* Sn2ZrPbO6 in Fm-3m: DFT (PBEsol) calculated minimum direct band gap 1.746 eV
* Hf3ZrO8 in P-42m, biaxially strained by -2.25% in the (001) plane: DFT (PBE) calculated minimum direct band gap 4.643 eV
* TaNbO5 in Pmm2, biaxially strained by -1% in the (001) plane: DFT (PBEsol) calculated minimum direct band gap 2.158 eV
* BiSb3Se3Te3 in R3m, (001)-plane biaxial strain: +2.4%, cell clamped out of plane: hybrid DFT (HSE06) calculated minimum direct band gap 0.332 eV
* Li2La2Ti3O10 in I4/mmm, at 12 GPa: DFT (PBEsol) calculated minimum direct band gap 1.992 eV; vs expt.: Li2La2Ti3O10 (I4/mmm) at ambient pressure: band gap 3.64 eV (powder)
* Al4Se3S in P3m1, +1.6% biaxial strain in the (0001) plane: PBE+rVV10L calculated minimum direct band gap 1.783 eV
* aluminum orthophosphate in I-4: GW (G₀W₀@PBE) calculated minimum direct band gap 8.959 eV
* rutile hafnium dioxide in P42/mnm, [110] axis strained uniaxially by +3%: HSE06@PBE calculated minimum direct band gap 5.713 eV; vs expt.: unstrained HfO2 (phase not stated): smallest direct gap 5.9 eV
* rutile magnesium difluoride, [100] axis strained uniaxially by -1.5%: HSE06@PBE calculated minimum direct band gap 9.373 eV; vs expt.: unstrained MgF2 (P42/mnm): band gap 12.4 eV (reflectance)
* HfTi3O8 in P-4m2, biaxially strained by +1% in the (100) plane: GW (G₀W₀@PBE) calculated minimum direct band gap 3.868 eV
* SnO2 in P3221: hybrid DFT (HSE06) calculated minimum direct band gap 3.130 eV; vs expt.: SnO2 (P42/mnm): band gap 3.7 eV (n-type)
* diselenium dibromide in Aea2, biaxially strained by -0.8% in the (010) plane: rev-vdW-DF2 calculated minimum direct band gap 1.314 eV
* chlorargyrite (silver(I) chloride), at a pressure of 2 GPa: r²SCAN+D3(BJ) calculated minimum direct band gap 3.732 eV; vs expt.: AgCl (Fm-3m) at ambient pressure: smallest direct gap 5.1 eV (roughly, at an unstated temperature, from the absorption edge)
* BeZnS2 in P3m1, biaxially strained by +1.5% in the (0001) plane: DFT (PBEsol) calculated minimum direct band gap 2.962 eV
* ScAlN2 in P3m1, at a pressure of 15 GPa: GW (G₀W₀@PBEsol) calculated minimum direct band gap 3.310 eV
* zinc-blende ZnS in F-43m, [111] axis strained uniaxially by +2.4%: GW (G₀W₀@PBE) calculated minimum direct band gap 3.199 eV; vs expt.: unstrained ZnS (β, zincblende, F-43m): band gap 3.84 eV
* YGa2BN4 in P3m1, constrained to the ScGa2BN4 lattice: GW (G₀W₀@PBE) calculated minimum direct band gap 2.979 eV
* CdZn3SSe3 in R3m: HSE06@PBE calculated minimum direct band gap 2.167 eV
* monoclinic ZrO2 in P21/c, -0.8% biaxial strain in the (100) plane: DFT (PBE) calculated minimum direct band gap 3.670 eV; vs expt.: unstrained ZrO2 (monoclinic, P21/c): smallest direct gap 5.3 eV (electron energy loss spectroscopy)
* ZrHf2S4Se2 in P3m1, biaxially strained by +1% in the (0001) plane: PBE+D3(BJ) calculated minimum direct band gap 1.236 eV
* InGaAlAs3 in Cm: GW (G₀W₀@PBE) calculated minimum direct band gap 1.315 eV
* SrCaO2 in P4/mmm: GW (G₀W₀@PBE) calculated minimum direct band gap 5.345 eV
* orthorhombic GeS in Pnma, -1.5% biaxial strain in the (100) plane, other dimensions held: rev-vdW-DF2 calculated minimum direct band gap 0.932 eV; vs expt.: unstrained GeS (Pnma): smallest direct gap 1.7 eV (single crystal, 20 K, photoreflectance)
* SnGeSi2O8 in C2: HSE06@PBE calculated minimum direct band gap 5.282 eV